Computed values

| Crystal | Space group | observed | Functional | Cell volume per atom [Å3/atom] |
|---|---|---|---|---|
| K2Ba3Sr2Ca | R3m | - | DFT (PBE) | 60.3 |
| Ru$_{2}$TaTi | P4/mmm, #123 | - | DFT (PBEsol) | 14.8 |
| Hg2Zn3S4Se | R3m | - | DFT (PBEsol) | 22.2 |
| TiO2 | P3221 | TiO2 (P42/mnm): volume = 10.39 Å³/atom (diffraction) | PET-MAD-S 1.6 (machine-learned potential) | 19.7 |
| rhombohedral trinickel disulfide | - | volume = 13.60 Å³/atom (diffraction) | DFT (PBEsol) | 12.8 |
| strontium monosilicide | Cmcm, #63 | volume = 27.64 Å³/atom (diffraction) | PET-MAD-S 1.6 (machine-learned potential) | 27.7 |
| Al$_{3}$Cu$_{2}$In | Fmm2, #42 | - | DFT (PBE) | 16.3 |
| CoIrNi$_{2}$Si$_{4}$Ti$_{4}$ | Pm, #6 | - | DFT (PBE) | 13.6 |
| Ge$_{3}$S$_{2}$Se$_{2}$Sn | Pm, #6 | - | DFT (PBEsol) | 22.2 |
| MoN$_{2}$W | P$\bar{6}$m2, #187 | - | DFT (r2SCAN) | 10.2 |
| AuLa$_{2}$Pt$_{3}$Si$_{3}$Sn | P1, #1 | - | DFT (PBEsol) | 19.7 |
| ScCuO2 | C2/m | ScCuO2 (P63/mmc): volume = 12.77 Å³/atom (50 K, diffraction) | MACE-MPA-0+D3(BJ) (machine-learned potential) | 12.8 |